First-principles data

HSE06 predicts that Zr₅S₈ (space group R-3m) (remark: doubtful) has a density of states within about 0.4 eV of the Fermi energy of 0.326 states/eV per atom.
HSE06@PBE gives cubic magnesium germanide(111) surface (3.7 Å film) a calculated energy gap of 1.22 eV. Experiment gives bulk Mg2Ge (Fm-3m) a band gap of 0.54 eV (polycrystal).
rVV10 predicts that the La_In⁰ defect (site 1 of 2) in CsLaIn₂Br₆ (space group R3) (40-atom cell, from the pure elements) (remark: doubtful: it includes the strain energy of another functional's geometry) has a formation energy of -0.55 eV.
HSE06 predicts that a neutral Mo vacancy (site 4 of 4) in TiMo7 (space group P4/mmm) (32-atom cell) has a density of states within about 0.4 eV of the Fermi energy of 0.535 states/eV per atom.
PBEsol predicts that a (110) surface slab of SrTl (about 8 Å thick, with Li for the outermost Sr) has a work function of 3.47 eV.
HSE06 predicts that a neutral N interstitial in TiAgAl2 (space group I-4m2) (36-atom cell, from the pure elements) (remark: doubtful: it includes the strain energy of another functional's geometry) has a formation energy of -1.62 eV.
r2SCAN gives CaHgBr₂ (space group R-3m) a bulk modulus K of 9 GPa.
HSE06 predicts that the Ge_Ti defect in 1T-titanium ditelluride (space group P-3m1) (25% Ge) has a density of states within about 0.4 eV of the Fermi energy of 0.383 states/eV per atom.
HSE06 predicts that AgSnBi (space group I4mm) has a density of states within about 0.2 eV of the Fermi energy of 0.331 states/eV per atom and a mean carrier speed at the Fermi energy of 11.20 10⁵ m/s.
PBEsol+D3 gives In₂BP₃(100) surface (space group I-4m2) (3.7 Å film) a CBM depth below vacuum of 4.05 eV.
HISS gives the Vac_Mo⁰ defect in Mo₂Ru₃Si₃Ge₂ (space group P2/m) (30-atom cell) a density of states within about 0.4 eV of the Fermi energy of 0.299 states/eV per atom.
PBEsol gives NiCu3 (space group P-6m2) a volume per atom of 11.0 A^3/atom.
vdW-DF3-opt1 gives LaRhPdIn₂(100) surface (space group P4/nmm) (6.8 Å film) a density of states within about 0.2 eV of the Fermi energy of 0.675 states/eV per atom.
vdW-DF-cx predicts that the (010) surface of Sc2Te3 (space group Immm) (14.4 Å film) has an ionization potential of 4.86 eV.
r²SCAN+rVV10 predicts that a neutral Fe vacancy in FePtNi2 (space group P4/mmm) (32-atom cell) has a density of states within about 0.4 eV of the Fermi energy of 0.547 states/eV per atom, a DOS spin polarization near EF of -51.16 %, a net μ_spin per cell of 38.76 μB and a highest spin moment of any atom of 3.388 μB.
r2SCAN predicts that the Vac_P⁰ defect in AgHgPS₄ (space group Pc) (28-atom cell) has a calculated widest gap in the density of states around EF of 1.364 eV and a calculated gap between the highest occupied and lowest unoccupied levels of 0.000 eV. In experiments on undoped AgHgPS4 (Pc), the band gap is 2.63 eV (optical band gap).
HSE06 gives a neutral Sb vacancy (next to 1 Ga and 3 In) in In5GaSb6 (space group P2) (24-atom cell, from the pure elements) (remark: doubtful: it includes the strain energy of another functional's geometry) a formation energy of 2.69 eV.
r2SCAN gives In₂SbTe (space group P4/mmm) an a of 4.364 Å, a c of 6.110 Å, a crystallographic density Dx of 6.835 g/cc, a mean nearest-neighbour distance of 3.055 Å and a shortest interatomic contact of 3.055 Å.
rVV10 predicts that In4Se3S (space group Pm) has a Hill shear modulus of 14.19 GPa, an E_VRH of 36.57 GPa and a Voigt-Reuss-Hill Poisson ratio ν_VRH of 0.288.
HSE06 gives the Ir_Sc⁰ defect (14-fold site) in Sc₃Ir₂Zn (space group P4/mmm) (24-atom cell) a density of states within about 0.4 eV of the Fermi energy of 0.252 states/eV per atom.
PBEsol predicts that Rb₂NaRhCl₆(10-10) surface (space group P-3m1) (6.0 Å film) has a calculated lowest direct bandgap of 1.780 eV.
r2SCAN gives a two-dimensional crystal of CeH₂P₂O₆ a CBM depth below vacuum of 5.34 eV.
PBEsol predicts that P substituting for N (5-fold site) in Li4Sr3Ge2N6 (space group C2/m) (1 in 18) has an energy of substitution of 0.49 eV.
MACE-MPA-0 (machine-learned potential) predicts that the As_Sb defect in Ca₆PdSb₂ (space group P-62m) (1 in 6) has an energy of substitution of -0.12 eV.
r²SCAN+rVV10 predicts that Nb₂WTiO₈ (space group Cmmm) has a formation energy of -2.75 eV/atom.
v2-sregTM predicts that Sr₂Pd₂Bi₃(100) surface (space group C2/m) (10.6 Å film) has a calculated energy gap of 0.00 eV.
r2SCAN gives epsilon-Au₃In(001) surface (20.5 Å film) an E_surf of 0.64 J m-2.
HSEsol predicts that Hf₃Ti₃TeS₅Se₆ (space group P3) (far pair) has a calculated widest gap in the density of states around EF of 0.380 eV and a calculated gap between the highest occupied and lowest unoccupied levels of 0.380 eV.
LDA gives ordered In₀.₂₅Ga₀.₂₅Al₀.₅P (space group Amm2) a calculated widest gap in the density of states around EF of 1.228 eV and a calculated gap between the highest occupied and lowest unoccupied levels of 1.228 eV.
PET-OMAD-S (machine-learned potential) gives Ga substituting for Si (next to 6 Pt and 3 Ti) in Ti3Pt4Si4 (space group C2/m) (1 in 12) an energy of substitution of 0.55 eV.
PBEsol predicts that NiCu₅Al₄ (space group P3m1) has a density of states within about 0.4 eV of the Fermi energy of 0.501 states/eV per atom.
HSE06 gives Pb₇S₃Se₃Te (space group P1) a calculated widest gap in the density of states around EF of 0.869 eV and a calculated gap between the highest occupied and lowest unoccupied levels of 0.869 eV.